Simulation summary

Crystal & Symmetry & Case & Method & Remark & Result & experimental value \\
\hline
zirconium platinum silicide (ZrPtSi2) & Pmn2_1 & - & r²SCAN & - & density of states within about 0.2 eV of the Fermi energy 0.262 states/eV per atom & - \\
yttrium scandium nitride (YSc5N6) & Cmmm & - & PBEsol & - & calculated energy band gap 0.00 eV & - \\
VPt3 & Pm-3m & Ti substituting for V, 25% Ti & AM05 & - & density of states within about 0.4 eV of the Fermi energy 0.984 states/eV per atom; degree of spin polarisation around E_F 62.40 %; net μ_spin per cell 3.962 μ_B; largest atomic spin magnetic moment 1.341 μ_B & - \\
iridium nickel silicide (IrNiSi2) & Pmm2 & - & PBEsol & - & transverse elastic wave velocity in the polycrystal 3.133 km s⁻¹; Debye temperature Θ_D from the average sound velocity 449.8 K & - \\
Cd6SeSTe4 & Cm & - & r²SCAN & - & average electron effective mass 0.10 mₑ & - \\
InGaN2 & - & (11-20) film, about 8 Å thick (on the ordered crystal's own axes), with Al for the outermost In & LDA & - & ionization energy 5.76 eV & - \\
copper gallium aluminum oxide (Cu2GaAlO4) & P-3m1 & (11-20) slab, 7.4 Å thick layer & r2SCAN+D3(BJ)-ATM & - & ionization energy 4.67 eV & - \\
Ni2AsSb(11-20) surface & P-6m2 & 3.8 Å thick layer & PBEsol & - & average nearest-neighbor distance ⟨d_NN⟩ 2.340 angstrom; distance between the top and bottom atomic planes of the slab 2.727 angstrom; shortest interatomic distance d_min 2.293 angstrom & - \\
TiHfGeSiO8 & Pm & - & PBEsol & - & crystallographic density D_x 6.302 g/cm^3; average nearest-neighbor distance ⟨d_NN⟩ 1.881 angstrom; a 4.489 angstrom; unit cell dimension b 2.942 angstrom; unit cell dimension c 9.080 angstrom; lattice angle β of the conventional cell 90.42 deg & - \\
α-PbO2-type SnO2 & Pbcn & (001) surface, 5.3 Å film & PBE & - & calculated lowest direct band-gap energy E_dir 0.899 eV & SnO2 (Pbcn): band gap = 3.74 eV (film, optical transmission) \\
tin silicide (SnSi3) & R3m & (11-20) slab, H-terminated 4.1 Å slab & LDA & doubtful: it includes the strain energy of another functional's geometry & γ (relative to bulk and molecular H2) 0.109 J m⁻² & - \\
3R-niobium(IV) sulfide & - & - & r²SCAN & - & density of states within about 0.2 eV of the Fermi energy 0.834 states/eV per atom; mean magnitude of the group velocity on the Fermi surface 2.497 10⁵ m/s & - \\
Ga6P5As & C2 & - & MACE-MPA-0 (machine-learned potential) & - & G_Hill 42.37 GPa; polycrystalline Young's modulus (Hill) 108.0 GPa & - \\
Sc2Ge2S5 & - & N substituting for S (next to 6 Ge) in a sheet, 20% N & PBE & doubtful & net μ_spin per cell 0.249 μ_B; largest atomic spin magnetic moment 0.056 μ_B & - \\
cubic Laves phase LaAl2 & Fd-3m & - & PBE & doubtful: it includes the strain energy of another functional's geometry & formation energy -0.50 eV/atom & formation enthalpy = -36 kcal/mol (298 K) \\
molybdenum cobalt silicide (MoCoSi) & F-43m & - & PBE & - & magnetic moment per atom 0.25 μB/atom & - \\
elemental sulfur & P3_221 & antimony at a substitutional site, substitution level 1/27 & r²SCAN & - & net μ_spin per cell 1 μ_B; largest atomic spin magnetic moment 0.338 μ_B & - \\
zincblende cadmium(II) telluride & F-43m & - & PBE & - & bulk modulus 36 GPa & bulk modulus = 42.1 GPa \\
magnesium metasilicate ilmenite(11-20) surface & - & 4.7 Å thick layer & optB88-vdW & - & ionization energy 7.13 eV & - \\
titanium aluminum oxide (TiAl3O6) & R3 & - & SevenNet-l3i5 (machine-learned potential) & - & formation energy -2.91 eV/atom & - \\
intermetallic FeCoNi(11-20) surface & P3m1 & 3.7 Å thick layer & PET-OMat-S (machine-learned potential) & - & surface energy σ 2.36 J m⁻² & - \\
Bi2O2Se & I4/mmm & (101) surface, 11.1 Å film & PBE+D4 & - & ionization energy 4.54 eV & Bi2O2Se (I4/mmm): ionisation energy = 5.1 eV (n-type, valence band level) \\
titanium niobium silicide (TiNbSi4) & Amm2 & (010) slab, 3.6 Å thick layer & PBEsol & doubtful: it includes the strain energy of another functional's geometry & surface energy σ 2.35 J m⁻² & - \\
Al3GaZnMgO8 & R3m & - & PBE & doubtful: it includes the strain energy of another functional's geometry & energy relative to the composition-weighted average of Zn2GaAl3O8 and Mg2GaAl3O8 in their R-3m forms -1.749 meV/atom & - \\